First-principles data

MnCoPd (I4mm) / MACE-MPA-0 (machine-learned potential) (remark: doubtful: it relaxed to a cell whose proportions differ from the given one's by over 8%) / formation enthalpy 0.0 eV/atom
TaRuCoAl (P4mm) / DFT-LDA / DOS near EF (about ±0.2 eV) 0.565 states/eV per atom / Fermi velocity averaged over the Fermi surface 3.370 10⁵ m/s
Ga2BiBr (P-6m2) / rev-vdW-DF2 / average volume per atom 31 Å3/atom
Ge3Si3N8 (R-3m), biaxially strained by +1% in the (0001) plane / GGA-PBE / εzz (z normal to the (0001) plane) -0.277 %
Mn2AuIn (P4/mmm), biaxially strained by +2% in the (110) plane / GGA-PBE / total magnetic moment per atom 0.0 Bohr magnetons per atom
CrOsO6 (P4/mbm), biaxially strained by +1% in the (001) plane / r²SCAN (remark: doubtful) / DOS near EF (about ±0.4 eV) 0.427 states/eV per atom
trigonal Se (P3121) / rVV10 / average electron effective mass 0.13 m_e
BaSrGe2S6 (P-6m2) / GGA-PBEsol / mass density 4.192 g/cm3 / avg. NN distance rNN 2.575 Å / unit-cell parameter a 6.608 Å / c 5.892 Å / average Ge-site bond length (6 nearest neighbors) 2.393 Å
NaCO2 (P2_1/c), +1% uniaxial deformation along [010], cell otherwise fixed / GGA-PBEsol (remark: doubtful) / hole eff. mass (directional harmonic avg.) 5.754 m_e
ZrS2 (zirconium disulphide), freestanding sheet, -1.5% uniaxial strain along the shortest lattice vector / r²SCAN / strain-induced change in total energy 2.347 meV/atom / σ2D (uniaxial, tensile positive) -1.241 N/m
SrPbAsBr (Pmm2) / PBE+D3(BJ) / hole eff. mass (directional harmonic avg.) 0.855 m_e
Al2InAs (P6_3/mmc), under 2 GPa pressure / PET-MAD-S 1.6 (machine-learned potential) / average volume per atom 21 Å3/atom
ZrTiSi2 (Pmmm) / RPBE / formation enthalpy -0.5 eV/atom
InAlO3 (R3c) / PBE+D3(BJ) / average electron effective mass 0.27 m_e
ZrCd2 (I4/mmm), biaxially strained by -1.5% in the (001) plane / GGA-PBE / lowest zone-centre optic mode frequency (negative when imaginary) 84.50 cm^-1
CSi3 (P-4m2) / PET-OMAD-S (machine-learned potential) / average volume per atom 15 Å3/atom
Ag2InGaTe4 (Ama2) / PET-OMat-S (machine-learned potential) / average volume per atom 34 Å3/atom
La2ScYO6 (P4/mmm) / DFT-LDA / mass density 6.079 g/cm3 / avg. NN distance rNN 2.188 Å / unit-cell parameter a 4.116 Å / c 8.184 Å / average Y-site bond length (6 nearest neighbors) 2.082 Å
FeMoPBi (Pm) / PET-OMat-S (machine-learned potential) / K0 98 GPa
Cu2SnBi (P-6m2) / GGA-PBE / calculated band gap Eg 0.0 eV
MoReS3Se (P3m1), biaxially strained by -1.5% in the (0001) plane, cell otherwise fixed / PBE+D3(BJ) / avg. NN distance rNN 2.411 Å / shortest Re nearest-neighbour distance 2.360 Å / distance from Re to its farthest first-shell neighbor 2.586 Å
α-germanium(II) telluride (R3m), biaxially strained by +1.5% in the (0001) plane / GW (G0W0@PBE) / calculated band gap Eg 0.6 eV [experiment: unstrained GeTe (distorted rock salt, R3m): band gap = 0.6 eV]
monoclinic yttrium orthoniobate, +1.5% [001] uniaxial strain / r2SCAN+rVV10 / hole eff. mass (directional harmonic avg.) 1.735 m_e
2H-carborundum (P6_3mc), starting from the wurtzite structure / GFN1-xTB (tight binding) / average volume per atom 11 Å3/atom [experiment: volume = 10.34 Å³/atom (diffraction)]